Calculations on ZrHf2Ru (space group P4mm) (on the lattice of ZrTa2Ru) with LDA yield a density of states within about 0.2 eV of the Fermi level of 1.016 states/eV per atom and a mean Fermi velocity of 3.940 10⁵ m/s.

With rVV10, we obtain for VPtS3Te (space group P3m1) a density of states within about 0.2 eV of the Fermi level of 0.416 states/eV per atom, a spin polarisation near the Fermi level of 83.22 % and a largest spin moment on one atom of 1.177 μB.

Calculations on ordered AgIn$_{0.5}$Ga$_{0.5}$ (space group P4/mmm, #123) (using the Mg$_{2}$InGa cell parameters) with r2SCAN yield a density of states within about 0.2 eV of the Fermi level of 0.381 states/eV per atom.

Calculations on AlGeSb (space group R-3m) (on the lattice of GaGeSb) with PBEsol yield a density of states within about 0.2 eV of the Fermi level of 0.104 states/eV per atom.

In the lab, Ni (Fm-3m) shows an ordered moment of 0.6 μB (for Ni, reduced to saturation at 0 K). With r2SCAN, we obtain for nickel (space group Pm-3n, #223) a density of states within about 0.2 eV of the Fermi level of 1.955 states/eV per atom, a spin polarisation near the Fermi level of -85.87 % and a largest spin moment on one atom of 0.759 μB.

With PBEsol, we obtain for hafnium molybdenum vanadium carbide (HfMo$_{2}$VC$_{4}$) (space group I4/mmm, #139) (using the HfNb$_{2}$VC$_{4}$ cell parameters) a density of states within about 0.2 eV of the Fermi level of 0.558 states/eV per atom.

Calculations on intermetallic TaMoCoPt (space group Pmmm, #47) with HSE06 yield a density of states within about 0.2 eV of the Fermi level of 0.359 states/eV per atom and a mean Fermi velocity of 7.510 10⁵ m/s.

With LDA, we obtain for intermetallic VRh (space group Cmmm, #65) a density of states within about 0.2 eV of the Fermi level of 0.810 states/eV per atom and a mean Fermi velocity of 2.811 10⁵ m/s.

Calculations on vanadium chromium boride (VCrB$_{2}$) (space group Amm2, #38) (P = 5 GPa) with PBEsol yield a density of states within about 0.2 eV of the Fermi level of 0.536 states/eV per atom and a mean Fermi velocity of 3.588 10⁵ m/s.

With PBEsol, we obtain for Ti$_{2}$Pt$_{2}$Cu$_{2}$InAl (space group P-4m2, #115) a density of states within about 0.2 eV of the Fermi level of 0.433 states/eV per atom, a shear modulus (Hill average) of 42.74 GPa, a Young's modulus (Hill average) of 118.3 GPa, an elastic constant C11 of 266.9 GPa, an elastic constant C12 of 78.57 GPa and an elastic constant C13 of 163.6 GPa.

With WC, we obtain for intermetallic Sc$_{2}$RuAl (space group Fm-3m, #225) a density of states within about 0.2 eV of the Fermi level of 0.551 states/eV per atom and a mean Fermi velocity of 4.691 10⁵ m/s.

With r²SCAN+rVV10, we obtain for intermetallic Hf$_{2}$WAg (space group P4/mmm, #123) a density of states within about 0.2 eV of the Fermi level of 0.744 states/eV per atom and a mean Fermi velocity of 4.329 10⁵ m/s.

With OFR2, we obtain for CsCl-type VRu a density of states within about 0.2 eV of the Fermi level of 1.598 states/eV per atom and a mean Fermi velocity of 3.022 10⁵ m/s.

With PBEsol, we obtain for Sr2CuO2F2 (space group I4/mmm) a density of states within about 0.2 eV of the Fermi level of 0.103 states/eV per atom.

Calculations on intermetallic TaRu$_{3}$Al$_{2}$ (space group Cmmm, #65) with r²SCAN+SOC yield a density of states within about 0.2 eV of the Fermi level of 0.310 states/eV per atom.

Calculations on titanium tantalum aluminum carbide (Ti$_{3}$TaAl$_{2}$C$_{2}$) (space group P3m1, #156) with OFR2 yield a density of states within about 0.2 eV of the Fermi level of 0.360 states/eV per atom.